First-principles data

Formula & Space group & Method & Atomic volume [Å^3/atom] & expt. \\
\hline
ThGeO$_{4}$ (thorium germanate) & I4$_{1}$/amd & HSE06 & 14 & volume 14.24 Å³/atom (diffraction) \\
lithium thallium phosphide (Li$_{6}$Tl$_{2}$P) & Cmmm & r²SCAN & 18 & - \\
Tb$_{4}$CdO$_{4}$Cl$_{6}$ & P$\bar{3}$m1 & vdW-DF-cx & 21 & - \\
CrTh2TiN6 & R3 & r²SCAN & 12 & - \\
scheelite-type calcium selenate & - & r²SCAN & 12 & - \\
magnesium mercury oxide (MgHgO$_{2}$) & R$\bar{3}$m & r²SCAN & 13 & - \\
rubidium zinc phosphide (RbZnP) & P4/nmm & r2SCAN+rVV10 & 24 & - \\
Ti$_{2}$NH & P$\bar{4}$2$_{1}$m & r²SCAN & 9 & - \\
LaHO (lanthanum oxyhydride) & F$\bar{4}$3m & r²SCAN & 15 & - \\
CuAlSbI & Pmm2 & HSE06 & 30 & - \\
lithium barium lutetium sulfide (LiBaLuS$_{3}$) & C2/m & r²SCAN & 23 & - \\
TlNbSeBr4 & C2 & r²SCAN & 33 & - \\